Formula & Symmetry & Case & Method & Result & expt. \\
\hline
SiO$_2$ & Ama2, no. 40 & S replacing O (S$_\text{O}$) (site 1 of 3), 1-in-32 replacement & HSE06 & lattice parameter along the a axis 8.343 angstrom; unit-cell edge length b 8.994 angstrom; lattice parameter c 5.029 angstrom; avg. dopant–NN distance (2 neighbors) 2.111 angstrom; volume change per atom 1.270 % & - \\
In$_3$Al$_3$As$_4$Sb$_2$ & Cm, no. 8 & - & r2SCAN & lattice parameter along the a axis 15.85 angstrom; unit-cell edge length b 4.258 angstrom; lattice parameter c 10.22 angstrom & - \\
Fe2CoGa & P4/mmm & Sn substituting for Ga, 1 in 8 & PBEsol & lattice parameter along the a axis 3.543 angstrom; lattice parameter c 3.720 angstrom; avg. dopant–NN distance (12 neighbors) 2.610 angstrom; volume change per atom 1.464 % & - \\
SrPt$_2$Ge & P6$_3$/mmc, no. 194 & - & r2SCAN & lattice parameter along the a axis 4.355 angstrom; lattice parameter c 10.67 angstrom; D$_{calc}$ 10.44 g cm⁻³; mean nearest-neighbor separation 2.729 angstrom; minimum interatomic distance 2.571 angstrom & - \\
ordered Cd$_{0.875}$Zn$_{0.125}$O & P4/mmm, no. 123 & Cu replacing Cd (Cu$_\text{Cd}$) (site 3 of 4), 1-in-14 replacement & r2SCAN & lattice parameter along the a axis 4.666 angstrom; lattice parameter c 9.248 angstrom; avg. dopant–NN distance (6 neighbors) 2.193 angstrom; volume change per atom -1.796 % & - \\
K$_2$BaMo$_2$O$_8$ & R-3m, no. 166 & - & r2SCAN & lattice parameter along the a axis 6.002 angstrom; lattice parameter c 21.41 angstrom & - \\
YRuAl11 & C2/m & Sc substituting for Y, 1 in 4 & r2SCAN & lattice parameter along the a axis 5.191 angstrom; unit-cell edge length b 12.60 angstrom; lattice parameter c 7.014 angstrom; avg. dopant–NN distance (20 neighbors) 3.320 angstrom; volume change per atom -0.548 % & - \\
RuAl$_2$ & I4/mmm, no. 139 & Hg replacing Al (Hg$_\text{Al}$), doped with 10% mercury & r2SCAN & lattice parameter along the a axis 3.140 angstrom; lattice parameter c 8.630 angstrom; avg. dopant–NN distance (14 neighbors) 2.867 angstrom; volume change per atom 3.360 % & - \\
ordered Sc$_{0.625}$Al$_{0.375}$N & P2/m, no. 10 & Zn replacing Al (Zn$_\text{Al}$) (site 1 of 2), 1-in-6 replacement & r2SCAN & lattice parameter along the a axis 6.135 angstrom; unit-cell edge length b 3.086 angstrom; lattice parameter c 8.760 angstrom; avg. dopant–NN distance (6 neighbors) 2.225 angstrom; volume change per atom 1.099 % & - \\
In$_5$GaP$_3$Sb$_3$ & P3m1, no. 156 & - & r2SCAN & lattice parameter along the a axis 4.351 angstrom; lattice parameter c 21.44 angstrom & - \\
Fe2ZnAl & I4/mmm & Sn substituting for Zn, 1 in 9 & PBEsol & lattice parameter along the a axis 3.650 angstrom; lattice parameter c 7.397 angstrom; avg. dopant–NN distance (12 neighbors) 2.656 angstrom; volume change per atom 1.694 % & - \\
Sc$_3$Si$_2$ & P4/mbm, no. 127 & Al replacing Si (Al$_\text{Si}$), 1-in-12 replacement & r2SCAN & lattice parameter along the a axis 7.053 angstrom; lattice parameter c 3.931 angstrom; mean nearest-neighbor distance d$_{NN}$ of the dopant site 2.449 angstrom; volume change per atom 0.843 % & - \\
La4IrSe2S & P2/m & Cl substituting for Se (site 2 of 2), 1 in 8 & r2SCAN & lattice parameter along the a axis 7.480 angstrom; unit-cell edge length b 4.177 angstrom; lattice parameter c 7.592 angstrom; avg. dopant–NN distance (6 neighbors) 3.254 angstrom; volume change per atom 0.135 % & - \\
Ca$_2$TaPt$_3$Ge$_4$ & C222, no. 21 & Sb replacing Ge (Sb$_\text{Ge}$) (site 3 of 3), 1-in-12 replacement & r2SCAN & lattice parameter along the a axis 5.918 angstrom; unit-cell edge length b 5.925 angstrom; lattice parameter c 11.06 angstrom; avg. dopant–NN distance (5 neighbors) 2.725 angstrom; volume change per atom 1.712 % & - \\
AlSn4 & - & (001) film, about 13 Å thick & PBEsol & lattice parameter along the a axis 6.336 angstrom; unit-cell edge length b 6.863 angstrom; mean nearest-neighbor separation 2.858 angstrom; out-of-plane distance between the outermost atoms 11.79 angstrom & - \\
Pt$_8$Sb & I4/mmm, no. 139 & - & r2SCAN & lattice parameter along the a axis 8.426 angstrom; lattice parameter c 4.002 angstrom & - \\
2H delafossite AgAlO$_2$ & - & - & HSE06 & lattice parameter along the a axis 2.888 angstrom; lattice parameter c 12.22 angstrom & a = 2.896, c = 12.219 Å (structure determination) \\
LiYW$_2$O$_8$ & P2/c, no. 13 & - & r2SCAN & lattice parameter along the a axis 4.974 angstrom; unit-cell edge length b 5.889 angstrom; lattice parameter c 10.89 angstrom & a = 5.004 Å (single crystal, 300 K, single-crystal X-ray diffraction, on the paper's own axes) \\
Hf$_3$PtAl$_3$Ge$_2$ & P-62m, no. 189 & - & r2SCAN & lattice parameter along the a axis 6.795 angstrom; lattice parameter c 3.866 angstrom; D$_{calc}$ 10.28 g cm⁻³; mean nearest-neighbor separation 2.630 angstrom; minimum interatomic distance 2.552 angstrom & - \\
CuIn$_3$P$_2$S$_2$ & P-4m2, no. 115 & - & r2SCAN & lattice parameter along the a axis 4.081 angstrom; lattice parameter c 11.26 angstrom; D$_{calc}$ 4.731 g cm⁻³; mean nearest-neighbor separation 2.457 angstrom; average distance from In to its 4 nearest neighbors 2.528 angstrom & - \\
Ti$_2$WAl & Fm-3m, no. 225 & Nb replacing Ti (Nb$_\text{Ti}$), 1-in-16 replacement & r2SCAN & lattice parameter along the a axis 6.347 angstrom; avg. dopant–NN distance (8 neighbors) 2.758 angstrom; volume change per atom 0.460 % & - \\
Fe$_4$TiSi$_3$ & P4/mmm, no. 123 & Ge replacing Si (Ge$_\text{Si}$) (site 3 of 3), 1-in-12 replacement & r2SCAN & lattice parameter along the a axis 3.936 angstrom; lattice parameter c 5.562 angstrom; avg. dopant–NN distance (8 neighbors) 2.402 angstrom; volume change per atom 0.792 % & - \\
YB$_6$ & Pm-3m, no. 221 & - & r2SCAN & lattice parameter along the a axis 4.089 angstrom; D$_{calc}$ 3.735 g cm⁻³; mean nearest-neighbor separation 1.824 angstrom; minimum interatomic distance 1.627 angstrom & a = 4.104 Å, density 3.7 g/cm³ \\
MnCo$_2$Ga$_4$ & P4/mmm, no. 123 & - & PBEsol & lattice parameter along the a axis 3.990 angstrom; lattice parameter c 5.703 angstrom & - \\